First-principles data

r2SCAN gives B4Al2P5As in Pmm2 a volume of 14.7 Å³/atom. GFN1-xTB (tight binding) predicts that W2MoVS8 in Pmm2 (-1.5% biaxial strain in the (010) plane) has a volume of 16.2 Å³/atom. PBEsol gives CsKBr2 in P-3m1 (+0.75% biaxial strain in the (0001) plane) a volume of 41.0 Å³/atom. PBEsol gives Al2PAs in R3m (+2.4% biaxial strain in the (0001) plane) a volume of 22.4 Å³/atom. PET-OMat-S+D3(BJ) (machine-learned potential) gives ordered SnS₁.₇₅Se₀.₂₅ in #156 (uniaxial strain ∥ [0001]: +1.5%) a volume of 23.4 Å³/atom. PBEsol predicts that Ni₃Cu₃Ge₂ in #160 (pressurized to 3 GPa) has a volume of 11.4 Å³/atom. EAM (force field) predicts that Mg2Cu in P6222 (-1% uniaxial strain along [1-100]) (remark: doubtful: it relaxed to a cell whose proportions differ from the given one's by over 8%) has a volume of 19.5 Å³/atom. When unstrained Mg2Cu (Fddd) is measured, the volume is 18.22 Å³/atom (diffraction). PET-OMat-S (machine-learned potential) predicts that ordered CoPdSi₀.₅Ge₀.₅ in #156 (uniaxial strain ∥ [0001]: -0.75%) (remark: doubtful: it relaxed to a cell whose proportions differ from the given one's by over 8%) has a volume of 13.6 Å³/atom. PBE+D3(BJ) predicts that ordered InTe₀.₅Se₀.₂₅S₀.₂₅ in #156 has a volume of 31.6 Å³/atom. PBE predicts that beta-nickel monoaluminide (-1.6% (110) biaxial strain) has a volume of 11.9 Å³/atom. In the lab, unstrained NiAl (Pm-3m) shows a volume of 11.96 Å³/atom (diffraction). LDA gives Zr3C in P6322 a volume of 18.1 Å³/atom. PBEsol gives ordered In₀.₄Ga₀.₂Al₀.₄Sb in #8 a volume of 30.9 Å³/atom. PET-OMat-S (machine-learned potential) predicts that ordered Cd₀.₇₅Zn₀.₂₅S₀.₅Se₀.₅ in #160 (+3% (112̄0) biaxial strain) has a volume of 27.3 Å³/atom. PBE gives ZrTiO4 in P2/c a volume of 13.1 Å³/atom. SCAN predicts that Mn₃Ge in #221 (remark: doubtful) has a volume of 12.3 Å³/atom. PBEsol predicts that BiSbTe₃ in #160 (pressurized to 8 GPa) has a volume of 27.5 Å³/atom. SCAN gives rocksalt tantalum carbide a volume of 11.0 Å³/atom. Experiment gives it a volume of 11.04 Å³/atom (diffraction). PBE predicts that Ti4Mo4C5 in Cm (+2% biaxial strain in the (010) plane) has a volume of 12.4 Å³/atom. GFN1-xTB (tight binding) gives ordered In₀.₅Al₀.₅P in #160 (pressurized to 8 GPa) a volume of 21.6 Å³/atom. PBE gives ordered ScIn₀.₅Al₀.₅O₃ in #146 a volume of 11.4 Å³/atom. r2SCAN gives Hf2Zr2S7Se in Cm a volume of 23.8 Å³/atom. PBEsol predicts that CuCrO2 in R-3m (remark: not the ground state) has a volume of 10.8 Å³/atom. Measurements on CuCrO2 (R-3m) find a volume of 10.91 Å³/atom (diffraction). PBE+D3(BJ) gives In2B4N3P3 in Amm2 a volume of 15.1 Å³/atom. PET-OMAD-S (machine-learned potential) gives ordered Hf₀.₅Ti₀.₅ in #5 a volume of 19.2 Å³/atom.